Simulation summary

formula, symmetry, system, method, remark, volume per atom [A^3/atom], measured
InGaO3, "R32, no. 155", +2% biaxial strain in the (0001) plane, PBEsol, -, 11, unstrained InGaO3 (P63/mmc): volume = 11.42 Å³/atom (diffraction)
YFe3, R-3m, +1% biaxial strain in the (0001) plane, PET-OMat-S (machine-learned potential), -, 15, -
CuAu-ordered InGaP2, P-4m2, -, LDA, -, 22, -
zincblende HgSe, -, -, PBEsol, -, 29, volume = 28.15 Å³/atom (diffraction)
BaCo2O3, Cmmm, -, PBE+U, -, 16, -
Bi4TeSe3, R-3m, -1% biaxial strain in the (0001) plane, GFN1-xTB (tight binding), -, 26, -
Ba3ZrTi2O9, "P4mm, no. 99", -, PBEsol, -, 13, -
GeWO5, "Pmm2, no. 25", -, CHGNet 0.3.0 (machine-learned potential), -, 13, -
TaWO4, "Pmmm, no. 47", -, r2SCAN, -, 11, -
TaHf2NbSi4, "Pmmm, no. 47", -, vdW-DF-cx, -, 16, -
TaWCN, "Pmm2, no. 25", -, rev-vdW-DF2, -, 11, -
Ba2FeNbO6, P4/mmm, started as P4/mmm, PBEsol, not the ground state, 13, -
MgMnTe2, "P-4m2, no. 115", -, AM05+U, -, 33, -
Ga5AlN5As, "Cm, no. 8", -, PBEsol, -, 13, -
hexagonal WN, "P-6m2, no. 187", +2.4% uniaxial strain along [1-100], PBE, -, 11, unstrained WN (P-6m2): volume = 10.23 Å³/atom (diffraction)
rocksalt CsI, -, -, PET-OMAD-S+D3(BJ) (machine-learned potential), -, 52, CsI (Pm-3m): volume = 47.62 Å³/atom (diffraction)